Computed values

formula & symmetry & experimental value & theory & shear modulus [GPa] & Young's modulus [GPa] \\
\hline
magnesium vanadium oxide Mg$_6$V$_2$O$_9$ & R$\bar{3}$ & - & DFT (r2SCAN) & 119 & 285 \\
Nb$_3$Ir intermetallic & Pm$\bar{3}$n & - & DFT (r2SCAN) & 111 & 288 \\
Sc$_2$HfGeSe$_6$ & R$\bar{3}$ & - & DFT (r2SCAN) & 30 & 72 \\
barium iridium phosphide BaIr$_2$P$_2$ & P3$_2$21 & - & DFT (r2SCAN) & 58 & 151 \\
magnesium molybdenum fluoride MgMo$_3$F$_{20}$ & P$\bar{1}$ & - & r2SCAN+U+rVV10 & 11 & 28 \\
titanium tin carbide Ti$_6$Sn$_2$C & Fm$\bar{3}$m & - & DFT (r2SCAN) & 56 & 148 \\
YZr15O12N13 & R3 & - & DFT (r2SCAN) & 96 & 248 \\
protactinium zirconium nitride Pa$_3$ZrN$_4$ & Cmmm & - & DFT (r2SCAN) & 117 & 301 \\
copper aluminum tin phosphide CuAlSn$_2$P$_4$ & I$\bar{4}$ & - & DFT (r2SCAN) & 46 & 115 \\
LiSc$_4$Zn$_5$ intermetallic & C2/m & - & DFT (r2SCAN) & 39 & 98 \\
Pt12Si5 & P4/n & - & DFT (r2SCAN) & 46 & 129 \\
iron aluminum silicide Fe$_3$Al$_2$Si$_3$ & P$\bar{1}$ & shear modulus = 102 GPa (polycrystal, 98% dense, ultrasonic sound velocities), Young's modulus = 249 GPa (polycrystal, 98% dense, ultrasonic sound velocities) & DFT (r2SCAN) & 132 & 322 \\
MoOsBe & Ima2 & - & DFT (r2SCAN) & 164 & 415 \\
Hf$_6$PdZn intermetallic & Pm$\bar{3}$ & - & r2SCAN+rVV10 & 34 & 94 \\
scandium indium oxide ScIn$_7$O$_{12}$ & C2/c & - & DFT (r2SCAN) & 66 & 175 \\
RbHf2TaN4 & P-6m2 & - & DFT (r2SCAN) & 106 & 265 \\